{"compound": "FeIrPt6", "space_group": "I4/mmm", "system": "(100) surface, 9.6 Å film", "method": "PBEsol", "specific surface energy [J m⁻²]": 2.49}
{"compound": "ZrPd5Ag2(1 0 0) surface", "space_group": "I4/mmm", "system": "film 10.1 angstroms in thickness", "method": "HSE12", "calculated energy band gap [eV]": 0.00}
{"compound": "HfTi4C5", "space_group": "I4/mmm", "system": "(110) surface, 8.7 Å film", "method": "optB88-vdW", "remark": "doubtful: it includes the strain energy of another functional's geometry", "specific surface energy [J m⁻²]": 1.89}
{"compound": "WTiMo2S8", "space_group": "Pmm2", "system": "Re substituting for Mo (site 2 of 2), 1 in 4", "method": "GFN1-xTB (tight binding)", "remark": "doubtful: it relaxed to a cell whose proportions differ from the given one's by over 8%", "mean density of states in a window of roughly ±0.4 eV centred on E_F [states/eV per atom]": 0.389}
{"compound": "PtTeSe2S2", "space_group": "P1", "method": "r2SCAN+D3(BJ)", "mean density of states in a window of roughly ±0.4 eV centred on E_F [states/eV per atom]": 0.199, "Hill shear modulus [GPa]": 16.06, "VRH Young's modulus [GPa]": 41.23, "VRH Poisson's ratio": 0.284}
{"compound": "YAu6Al", "space_group": "C2/m", "system": "(010) surface, 8.6 Å film", "method": "HSE06", "calculated energy band gap [eV]": 0.00}
{"compound": "HgGeS(11-20) surface", "space_group": "P3m1", "system": "film 8.9 angstroms in thickness", "method": "PBEsol", "electron affinity [eV]": 4.37}
{"compound": "beta-indium monoselenide", "system": "substitutional Rh on the Se site, 1 of 16 replaced", "method": "TASK", "remark": "doubtful: the moment doesn't fit the electron count, so bands are partly filled on this k-mesh", "net spin magnetization integrated over the cell [μ_B]": 0.558, "largest local spin magnetic moment μ_spin [μ_B]": 0.098}
{"compound": "CuCN2", "space_group": "Cmcm", "system": "sheet, 2 layers", "method": "r2SCAN+D3(BJ)", "remark": "doubtful", "mean density of states in a window of roughly ±0.4 eV centred on E_F [states/eV per atom]": 0.198}
{"compound": "Sr4PtPd5P6", "space_group": "Immm", "system": "neutral Pd vacancy (site 3 of 3), 32-atom cell", "method": "r2SCAN", "mean outward NN displacement Δr around the defect [Å]": 0.037, "greatest distance moved by any host atom [Å]": 0.103}
{"compound": "Sr3InAlSi2(0 1 0) surface", "space_group": "Imm2", "system": "film 9.5 angstroms in thickness", "method": "LDA", "mean density of states in a window of roughly ±0.2 eV centred on E_F [states/eV per atom]": 0.540}
{"compound": "Sr4CaAl9", "space_group": "R-3m", "system": "neutral Ca self-interstitial, 28 atoms per supercell", "method": "r2SCAN", "greatest distance moved by any host atom [Å]": 3.264}
{"compound": "In2Al2AsSb3(0 1 0) surface", "space_group": "P1", "system": "film 4.4 angstroms in thickness", "method": "r2SCAN", "specific surface energy [J m⁻²]": 0.45}
{"compound": "Ag3AuSn", "space_group": "Cm", "method": "PBEsol", "Debye characteristic temperature from elastic data [K]": 195.4}
{"compound": "HfPt2S3Se3", "system": "As substituting for S (site 2 of 3) in a sheet, 1 in 9", "method": "PBEsol", "remark": "doubtful", "WF [eV]": 5.49}
{"compound": "InGaAsSb", "space_group": "Cm", "system": "(010) surface, 8.6 Å film", "method": "PBEsol", "specific surface energy [J m⁻²]": 0.47}
{"compound": "RuSi4P4", "space_group": "P1", "method": "LDA", "calculated largest energy gap near the Fermi level [eV]": 1.355, "calculated energy gap between occupied and unoccupied states [eV]": 1.355, "experimental value": "band gap 1.9 eV (powder, diffuse reflectance)"}
{"compound": "Mo2Re2S7Se", "space_group": "Pm", "system": "neutral Se interstitial, 24-atom cell", "method": "r2SCAN+D3(BJ)", "remark": "doubtful: the cells may differ in a second way, such as a distortion that only some of them made, so their differences needn't come from the stated change", "mean density of states in a window of roughly ±0.4 eV centred on E_F [states/eV per atom]": 0.329}
{"compound": "Zr2W2C3", "space_group": "R-3m", "method": "HISS", "mean density of states in a window of roughly ±0.4 eV centred on E_F [states/eV per atom]": 0.229}
{"compound": "IrAsTe", "space_group": "P21/c", "system": "(110) surface, 13.1 Å film", "method": "PBEsol", "remark": "doubtful", "WF [eV]": 4.60}
{"compound": "strontium polonide(0 0 1) surface", "space_group": "Fm-3m", "system": "film 10.1 angstroms in thickness", "method": "PBEsol+SOC", "IP [eV]": 3.73}
{"compound": "PtCu8(0 0 1) surface", "space_group": "I4/mmm", "system": "film 5.4 angstroms in thickness", "method": "HSE06", "remark": "doubtful", "mean density of states in a window of roughly ±0.2 eV centred on E_F [states/eV per atom]": 0.232}
{"compound": "HfCoPt2", "space_group": "I4/mmm", "method": "r2SCAN", "remark": "doubtful: it includes the strain energy of another functional's geometry", "formation energy [eV atom⁻¹]": -0.87}
{"compound": "Cd2HgTe3(0 1 0) surface", "space_group": "Cc", "system": "film 20.7 angstroms in thickness", "method": "SevenNet-0 (machine-learned potential)", "specific surface energy [J m⁻²]": 0.12}
{"compound": "Y3CoTe(1 1 0) surface", "space_group": "P21/m", "system": "film 6.9 angstroms in thickness", "method": "HSE06", "WF [eV]": 3.12}
{"compound": "MnFeCoNi", "space_group": "I-4m2", "system": "(100) surface, 5.2 Å film", "method": "HSEsol", "remark": "doubtful: it includes the strain energy of another functional's geometry", "specific surface energy [J m⁻²]": 1.25}
{"compound": "Sr2SnSb2", "space_group": "Cmc21", "method": "HSE06", "formation energy [eV atom⁻¹]": -0.82}
{"compound": "anti-ReO3-type sodium nitride", "system": "substitutional P on the N site, 1 of 8 replaced", "method": "WC", "mean density of states in a window of roughly ±0.4 eV centred on E_F [states/eV per atom]": 0.587}
{"compound": "Zn4S3Se", "space_group": "Pmc21", "system": "substitutional B on the Zn site (site 2 of 4), 1 of 16 replaced", "method": "SevenNet-0 (machine-learned potential)", "substitution energy E_sub [eV]": 2.30}
{"compound": "BaSrO2", "space_group": "P-6m2", "system": "(11-20) surface, 9.1 Å film", "method": "PBEsol", "IP [eV]": 2.17}
{"compound": "PbF3", "space_group": "Fm-3m", "method": "r2SCAN", "formation energy [eV atom⁻¹]": -2.28}
{"compound": "W4Mo4Cr(1 0 0) surface", "space_group": "Fmmm", "system": "film 8.8 angstroms in thickness", "method": "PBEsol", "remark": "doubtful", "mean density of states in a window of roughly ±0.2 eV centred on E_F [states/eV per atom]": 0.798}